{"compound": "tetragonal NaAuC2", "space_group": "#123", "method": "DFT (r2SCAN)", "volume [Å³/atom]": 18.2}
{"compound": "IrRh2Zn", "space_group": "I4/mmm", "method": "DFT (r2SCAN)", "volume [Å³/atom]": 13.8}
{"compound": "tetragonal ordered SrSe0.8Te0.2", "space_group": "#87", "method": "hybrid DFT (HSE06)", "volume [Å³/atom]": 32.2}
{"compound": "orthorhombic NbMo2Rh", "space_group": "#40", "method": "PET-MAD-S 1.6 (machine-learned potential)", "volume [Å³/atom]": 15.7}
{"compound": "monoclinic PdPtNi2SiGe", "space_group": "#11", "method": "DFT (r2SCAN)", "volume [Å³/atom]": 13.1}
{"compound": "Rb2Cd2OSe2", "space_group": "C2/m", "method": "MACE-MPA-0 (machine-learned potential)", "volume [Å³/atom]": 28.2}
{"compound": "tetragonal ZnAs2 (zinc diarsenide)", "space_group": "#96", "experimental value": "ZnAs2 (P21/c): volume 23.29 Å³/atom (diffraction)", "method": "hybrid DFT (HSE06)", "volume [Å³/atom]": 23.7}
{"compound": "Zn4N2HF", "space_group": "F222", "method": "DFT (PBEsol)", "remark": "doubtful: it relaxed to a cell whose proportions differ from the given one's by over 8%", "volume [Å³/atom]": 10.6}
{"compound": "Ba2As", "space_group": "Fm-3m", "experimental value": "Ba2As (I4/mmm): volume 38.07 Å³/atom (diffraction)", "method": "DFT (r2SCAN)", "volume [Å³/atom]": 40.3}
{"compound": "cubic Ni6In2N", "space_group": "#225", "method": "DFT (PBEsol)", "volume [Å³/atom]": 11.7}
{"compound": "orthorhombic TaPbS2", "space_group": "#63", "method": "MACE-MPA-0 (machine-learned potential)", "volume [Å³/atom]": 22.3}
{"compound": "BaCaO2", "space_group": "P-6m2", "method": "SevenNet-0 (machine-learned potential)", "volume [Å³/atom]": 17.9}
{"compound": "Rh2Sn3", "space_group": "P63/mmc", "method": "PET-MAD-S 1.6 (machine-learned potential)", "volume [Å³/atom]": 20.4}
{"compound": "orthorhombic MoB (molybdenum monoboride)", "space_group": "#62", "experimental value": "MoB (I41/amd): volume 10.23 Å³/atom (diffraction)", "method": "SevenNet-0 (machine-learned potential)", "volume [Å³/atom]": 10.5}
{"compound": "tetragonal ordered Nb2.5Ta0.5Ge2", "space_group": "#83", "method": "SevenNet-l3i5 (machine-learned potential)", "volume [Å³/atom]": 17.0}
{"compound": "Li4ZnN2", "space_group": "C2/m", "method": "DFT (PBEsol)", "volume [Å³/atom]": 10.2}
{"compound": "tetragonal ordered Ge0.5Si0.5O2", "space_group": "#109", "method": "MACE-MPA-0 (machine-learned potential)", "volume [Å³/atom]": 8.9}
{"compound": "trigonal Ag4CuIn3", "space_group": "#156", "method": "SevenNet-0 (machine-learned potential)", "volume [Å³/atom]": 20.0}
{"compound": "hexagonal Zr3RhCo2Ga3", "space_group": "#189", "method": "DFT (PBEsol)", "volume [Å³/atom]": 15.6}
{"compound": "monoclinic Nb3C2", "space_group": "#12", "method": "PET-OMAD-S (machine-learned potential)", "volume [Å³/atom]": 12.7}
{"compound": "tetragonal TiNiGe2", "space_group": "#129", "method": "DFT-LDA", "volume [Å³/atom]": 13.8}
{"compound": "Ti3Pd3Ge2Si", "space_group": "P-62m", "method": "SevenNet-l3i5 (machine-learned potential)", "volume [Å³/atom]": 15.5}
{"compound": "tetragonal Ti6C2O", "space_group": "#136", "method": "MACE-MPA-0 (machine-learned potential)", "volume [Å³/atom]": 12.8}
{"compound": "Pd2Co3NiSn8", "space_group": "P1", "method": "DFT (r2SCAN)", "volume [Å³/atom]": 18.6}